DFT results

SrNiSO6 (P312) (biaxial ε_∥ = +0.5%, (0001) plane) was studied in DFT (r2SCAN), where its volume per atom equals 11.5 Å³/atom.
Y2Zr2BiSb (Cmcm) was studied in SevenNet-0 (machine-learned potential), where its volume per atom equals 26.1 Å³/atom.
Within HSE03, FeCu (P4/mmm) is found to have a density of electronic states g(E) within roughly 0.2 eV on either side of the Fermi level of 0.333 states/eV per atom, a spin polarization P close to the Fermi level of -35.78 % and a maximum spin magnetic moment on a single atom of 3.063 Bohr magnetons. In the lab, Fe0.5Cu0.5 (alloy, Fm-3m) shows an ordered moment of 2.35 μB (for Fe, low-temperature saturation magnetization).
Within DFT (r2SCAN), NaLiSn2Cl6 (R3) is found to have a volume per atom of 27.7 Å³/atom.
HfTi2N (Cmmm) was studied in DFT (r2SCAN), where its density of electronic states g(E) within roughly 0.2 eV on either side of the Fermi level equals 0.420 states/eV per atom and its mean carrier speed at the Fermi energy equals 3.741 10⁵ m/s.
Within r²SCAN+rVV10, Sc4RuNi2Zn (R-3m) is found to have a volume per atom of 16.3 Å³/atom.
Within hybrid DFT (HSE06), Pt2SnSi2 (P63/mmc) is found to have a computed band gap of 0.00 eV.
Within DFT (PBEsol), 2H-BaNiO3 (P63/mmc) (biaxial ε_∥ = +2%, (11-20) plane) is found to have a computed minimum direct band gap of 1.120 eV.
Hf4AuGeC2 (P-6m2) (biaxial ε_∥ = +1.5%, (0001) plane) was studied in rev-vdW-DF2, where its density of electronic states g(E) within roughly 0.2 eV on either side of the Fermi level equals 0.455 states/eV per atom.
Hf3ZrCN2 (R3m) was studied in DFT (LDA) (remark: doubtful: the cell's symmetry or starting geometry may have kept it from a lower structure), where its density of electronic states g(E) within roughly 0.2 eV on either side of the Fermi level equals 0.550 states/eV per atom.
SbAs5S3Se6 (Cm) (-3% [100] uniaxial strain) was studied in r²SCAN+D3(BJ), where its volume per atom equals 22.8 Å³/atom.
Fe7Ni (Fm-3m) was studied in r²SCAN+rVV10 (remark: not the ground state), where its formation enthalpy equals 0.08 eV/atom.
AlB2N2P (Imm2) was studied in MS-PBEl, where its volume per atom equals 9.1 Å³/atom.
Within hybrid DFT (HSE06), KNaBeGeCl6 (R3) (+1% biaxial strain in the (0001) plane) is found to have a computed band gap of 5.31 eV.
CrPt6Cu (Fm-3m) was studied in PBEsol+SOC, where its density of electronic states g(E) within roughly 0.2 eV on either side of the Fermi level equals 1.094 states/eV per atom, its maximum spin magnetic moment on a single atom equals 2.346 Bohr magnetons and its highest atom-resolved orbital moment m_L in absolute value equals 0.080 Bohr magnetons.
Within hybrid DFT (HSE06), Hg2Cd3S4Se (I-4m2) (keeping the Hg2Mg3S4Se lattice) is found to have an average nearest-neighbor distance of 2.509 Å and an average Cd-site bond length (4 nearest neighbors) of 2.526 Å.
Y6WO12 (R-3) was studied in DFT (PBEsol) (remark: doubtful), where its harmonic average of the effective mass of holes over crystal directions equals 2.103 mₑ.
Ca2BiSbO6 (R-3) was studied in MS2 (remark: doubtful: it includes the strain energy of another functional's geometry), where its formation enthalpy equals -2.21 eV/atom.
Sc4RhNi2Zn (R-3m) was studied in DFT (r2SCAN), where its volume per atom equals 16.6 Å³/atom.
Within hybrid DFT (HSE06), PbTi3O7 (P21/m) (-1.5% [010] uniaxial strain) is found to have a computed band gap of 3.24 eV.
Cd2SSe (C2/m) was studied in DFT (LDA) (remark: doubtful: it includes the strain energy of another functional's geometry), where its configurational energy (I41/amd ordering taken as zero) equals -1.053 meV/atom.
Within DFT (r2SCAN), Hg2Zn5S4Se3 (R3m) (remark: doubtful: the gap is so narrow that the bands may be inverted) is found to have a harmonic average of the effective mass of holes over crystal directions of 0.268 mₑ.
Within DFT (r2SCAN), Fe13Ga3 (Amm2) (at 10 GPa) is found to have a density of electronic states g(E) within roughly 0.4 eV on either side of the Fermi level of 0.506 states/eV per atom, a spin polarization P close to the Fermi level of -32.37 % and a maximum spin magnetic moment on a single atom of 2.672 Bohr magnetons.
Within DFT (PBEsol), LiZrPdIn (P-43m) is found to have a computed band gap of 0.00 eV.